Calculated properties

Sn2S3Se in P-1, sheet, 2 layers | HSE06+D3 | ionization potential (IP) 7.04 eV
LuScO3 in Pnma, (100) surface, 8.4 Å film | HSE06 | ionization potential (IP) 6.75 eV
Fr₂TaOCl₅ (100) surface in I4mm, No. 107, 3.5 Å slab | HISS | ionization potential (IP) 7.87 eV
Cs₃AuO (101̄0) surface in P6₃/mmc, No. 194, 6.7 Å slab | PBEsol | ionization potential (IP) 3.16 eV
NaLiZnTe₂ (112̄0) surface in P3m1, No. 156, 13.3 Å slab | optB88-vdW | ionization potential (IP) 5.06 eV
SnCl₂ in C2/m, No. 12, 2D sheet, 1L | optB86b-vdW (remark: doubtful: the cells may differ in a second way, such as a distortion that only some of them made, so their differences needn't come from the stated change) | ionization potential (IP) 6.47 eV [measured: SnCl2 (Pnma): ionisation energy = 6.6 eV (film, UPS)]
NaO₂Cl (100) surface in C2/c, No. 15, 11.6 Å slab | TASK | ionization potential (IP) 5.25 eV
Ag2HgBr4 in I-42m, (101) surface, 16.1 Å film | LDA | ionization potential (IP) 6.66 eV